First-principles data

Compound  Symmetry  System  Functional  Remark  Volume [Å³/atom]  experiment
scheelite lithium lutetium fluoride  -  -  DFT-PBEsol  -  11  -
Ba4PtP  P2/m  -  SG4  -  46  -
SnNiEuGe2  I4mm  -  DFT-PBEsol  -  20  -
AlZnV4C2  P-6m2  -  hybrid DFT (HSE06)  -  12  -
ordered TaW0.5Mo0.5Co4  P3m1  -  DFT-PBEsol  -  12  -
Be2Cd3SSe4  I-4m2  +3% biaxial strain in the (001) plane  PET-OMat-S+D3(BJ) (machine-learned potential)  -  23  -
SnMg3Se4  I-42m  -  PET-OMat-S (machine-learned potential)  -  30  -
CrLi2NaO4  I-42m  at 10 GPa  DFT-PBEsol  -  10  -
TlZr5  Cmmm  -  DFT (r2SCAN)  -  23  -
MoNb  Pm-3m  -  DFT-PBEsol  -  16  -
Ge2Te2Se  Cmc21  -  DFT-PBEsol  -  25  -
CrCs2ClBr5  I4mm  spins alternating (110) planes  DFT-PBEsol  -  32  -
Ba3La6Fe2Co  P-31m  -  MACE-MPA-0 (machine-learned potential)  -  37  -
Ga2Ni4FeMn  P4/mmm  -  DFT-PBEsol  -  11  -
SnNa2BrI3  I4mm  -  PET-OMat-S (machine-learned potential)  -  45  -
NaCl-type strontium oxide  -  -  rigid-ion Morse (force field)  -  17  volume 14.99 Å³/atom (diffraction)
SnZr2  I4/mcm  -  DFT-PBEsol  -  22  -
Al2Mn2Si  P-3m1  -  DFT-PBEsol  -  14  -
BaLaNiSbO6  Cm  at 8 GPa  DFT-PBEsol  -  12  -
Y2LaO4I  P4/mmm  -  MS2  -  19  -
titanite-type CaGe2O5  C2/c  at 8 GPa  DFT (r2SCAN)  -  11  CaGe2O5 (P1) at ambient pressure: volume 11.28 Å³/atom (diffraction)
Ba2FePtO6  Fm-3m  +0.8% biaxial strain in the (110) plane  DFT (r2SCAN)  -  13  -
FeMnGe  Pmmn  +2.4% biaxial strain in the (001) plane  DFT-PBEsol  -  13  -
Au5Co  Cmmm  -  PET-OMat-S (machine-learned potential)  not the ground state  17  -
MgCd3Zn2S6  P3m1  -1% biaxial strain in the (11-20) plane  DFT (r2SCAN)  -  23  -
SrAu2In2  P4/nmm  -  MACE-MPA-0 (machine-learned potential)  -  26  SrAu2In2 (Pnma): volume 24.10 Å³/atom (273 K, diffraction)
ScOI (scandium oxyiodide)  C2/m  -  HSE06+D3  -  23  -
BiEu2Sb2  Immm  at 0.5 GPa  DFT-PBEsol  -  29  -
ordered Sr0.75Ca0.25Ag2  C2  at 0.5 GPa  DFT (r2SCAN)  -  25  -
Al2GaPAs2  Imm2  -  GFN1-xTB (tight binding)  -  22  -
PbH3Br  Cmc21  at 5 GPa  rVV10  -  16  -
KIBr2  R-3m  -  DFT-PBEsol  -  48  -